LDA predicts that a neutral O vacancy (next to 2 Zr) in tetragonal ordered Hf0.5Zr0.5O2 in P-4m2 (24-atom cell, from the pure elements) (remark: doubtful: it includes the strain energy of another functional's geometry) has a defect formation enthalpy ΔH_f of 6.7 eV.
PBEsol predicts that neutral N on the C site in rhombohedral ZrNbCN in R3m (28-atom cell, from the pure elements) has a defect formation enthalpy ΔH_f of -1.6 eV.
PBEsol predicts that PdSeS in Pca21 has a mean atomic volume of 20 Å³/atom.
r2SCAN predicts that orthorhombic indium(II) sulfide has an enthalpy of formation of -0.7 eV atom⁻¹. In experiments on InS (Pnnm), the formation enthalpy is -33 kcal/mol (298 K).
optB88-vdW gives a sheet of WSSe in P-3m1 (3 layers) a computed bandgap energy of 0.8 eV. Measurements on WSSe (P3m1) find an optical gap of 1.9 eV (film, 1 layer, 0 K, photoluminescence).
PBEsol predicts that awaruite (Ni3Fe) has an electronic density of states near the Fermi level (within about 0.2 eV) of 0.710 states/eV per atom, a mean magnitude of the group velocity on the Fermi surface of 3.388 10⁵ m/s, a spin polarization near the Fermi level of -58.72 % and a highest spin magnetic moment among all atomic sites of 2.863 μB. In the lab, Ni3Fe (Pm-3m) shows an ordered moment of 2.99 μB (Cu3Au type, for Fe, ordered state).
PBE gives a neutral Si vacancy (site 1 of 2) in tetragonal ordered Ge0.25Si0.75O2 in P-4 (24-atom cell) a computed largest energy gap near the Fermi level of 2.790 eV and a computed energy separation between the highest filled and lowest empty states of 1.032 eV.
PBE predicts that a thin (111)-oriented layer of NiTi2 (about 10 Å thick) has an electronic density of states near the Fermi level (within about 0.2 eV) of 1.827 states/eV per atom.
AM05+U gives a P substitutional on O (site 3 of 3) in trigonal Na14Mn2O9 in P-3 (1 in 9) a net spin magnetization integrated over the cell of 9 μB and a highest spin magnetic moment among all atomic sites of 4.291 μB.
PBEsol predicts that a trigonal PbCdSnTe3(11-20) slab in P3m1 (6.6 Å film) (remark: doubtful: the cell's symmetry or starting geometry may have kept it from a lower structure) has an E_vac − E_VBM of 4.6 eV.
r2SCAN gives a C40 vanadium disilicide(0001) slab in P6422 (12.6 Å film) a net magnetization of 0.2 Bohr magnetons per atom.
PBE predicts that a hexagonal HfWN2(11-20) slab in P-6m2 (4.4 Å film) has a γ_surf of 2.5 J/m².
r2SCAN+rVV10 predicts that a neutral native S interstitial in trigonal TaWS2Se2 in P3m1 (24-atom cell, from the pure elements) has a defect formation enthalpy ΔH_f of 1.6 eV.
vdW-DF2 predicts that a L10 NiFe(110) slab in P4/mmm (5.3 Å film) (remark: doubtful: it includes the strain energy of another functional's geometry) has a γ_surf of 2.1 J/m².
PET-OMat-S (machine-learned potential) predicts that a 2D form of ordered HfSnSe1.5S0.5Te2 has a ΔE_mix vs. isostructural 2D HfSnSe2Te2 and 2D HfSnS2Te2 of -0.951 meV/atom.
PBEsol predicts that the (010) surface of GaNbO4 in Cmmm (13.4 Å film) has a conduction band minimum below the vacuum level of 5.3 eV.
r2SCAN predicts that tetragonal TiTaC2 in P4/mmm has an enthalpy of formation of -1.0 eV atom⁻¹.
MACE-MPA-0 (machine-learned potential) predicts that monoclinic PdNi3Si4 in Pm has a Hill-averaged shear modulus G_H of 69.70 GPa and a Hill-averaged Young's modulus of 182.4 GPa.
r2SCAN+SOC predicts that Hf substituting for Nb (site 1 of 2) in TiNb2N3 in Cmcm (12.5% Hf) has an electronic density of states near the Fermi level (within about 0.4 eV) of 0.380 states/eV per atom.
r2SCAN predicts that a trigonal K2PtC2(11-20) slab in P-3m1 (7.6 Å film) has a computed bandgap energy of 0.5 eV.
r2SCAN gives tetragonal ordered Hf0.75Zr0.25O2 in P-42m an enthalpy of formation of -3.9 eV atom⁻¹.
r2SCAN predicts that the (100) surface of TiO2(B) in C2/m (5.8 Å film) has an E_vac − E_VBM of 8.3 eV. As measured, TiO2 (anatase, I41/amd) has an ionisation energy of 7.3 eV (valence band maximum relative to vacuum).
PBEsol predicts that a tetragonal SrCo2Ge2(101) slab in I4/mmm (7.5 Å film) has a mean nearest-neighbor separation of 2.372 Å, a geometric slab thickness excluding atomic radii of 6.161 Å and a closest atom–atom distance of 2.191 Å.
r2SCAN predicts that triclinic ordered GaAlSi0.75Ge0.25O5 in P1 has a mean atomic volume of 11 Å³/atom.